Calculated properties

TaMoB2 [Amm2] | DFT (PBEsol) | mean density of states in a window of roughly ±0.2 eV centred on EF: 0.375 states/eV per atom | average band velocity magnitude at EF: 5.654 10⁵ m/s | isotropically averaged Drude plasma energy: 5.952 eV | direction-averaged resistivity scaling figure of merit (ρ0λ): 9.224 10⁻¹⁶ Ω m²
Rb4OBrI [I4mm] | SevenNet-0 (machine-learned potential) (remark: without LO-TO splitting) | maximum zone-center phonon frequency (no LO-TO splitting): 200 cm^-1
AgAuCl₆SnSr [R3, #146] | DFT (r2SCAN) | highest Γ-point phonon frequency of the simulation cell: 237.4 cm^-1
MgZn₄Se₅ (magnesium zinc selenide) [R3̄m, #166] | SevenNet-0 (machine-learned potential) | E_form: -0.6 eV atom⁻¹
K2CdTe2 [Ibam] | DFT (PBEsol) | B0: 17 GPa
intermetallic HfPdAgGa [F4̄3m, #216] | DFT (PBEsol) | cell volume per atom: 17 Å^3/atom
Mg₂SrS₃ (magnesium strontium sulfide) [P3̄m1, #164] | DFT (PBEsol) | cell volume per atom: 20 Å^3/atom
thortveitite (O₇Sc₂Si₂), ε_biax = -1.5% in the (100) plane | DFT (r2SCAN) | cell volume per atom: 11 Å^3/atom; vs experiment: unstrained O7Sc2Si2 (C2/m): volume 11.47 Å³/atom (diffraction)
Cu2Al2STe3 [C2] | PET-MAD-S 1.6 (machine-learned potential) | E_form: -0.5 eV atom⁻¹
intermetallic Zr₃Ga [Pm3̄n, #223] | DFT (PBEsol) | B0: 110 GPa
AuAg3 [I4/mmm] | DFT (PBEsol) | bulk resistivity at room temperature: 2 uOhm cm
Fe2P-type BaCl₂ | DFT (PBEsol) | calculated bandgap energy: 4.4 eV
V5Cr [P4/mmm] | DFT (r2SCAN) | cell volume per atom: 13 Å^3/atom
Rb₄ZnP₂ (rubidium zinc phosphide) [R3̄m, #166] | HISS | calculated minimum vertical band gap: 1.769 eV | harmonic average of the effective mass of holes over crystal directions: 1.939 m₀
PtS (platinum sulfide) [P4₂/m, #84], ε_biax = +1.5% in the (001) plane | hybrid DFT (HSE06) | cell volume per atom: 17 Å^3/atom; vs experiment: unstrained PtS (P42/mmc): volume 18.36 Å³/atom (diffraction)
Ca4Bi6O13 [Amm2], at 15 GPa | DFT (PBEsol) (remark: without LO-TO splitting) | maximum zone-center phonon frequency (no LO-TO splitting): 720 cm^-1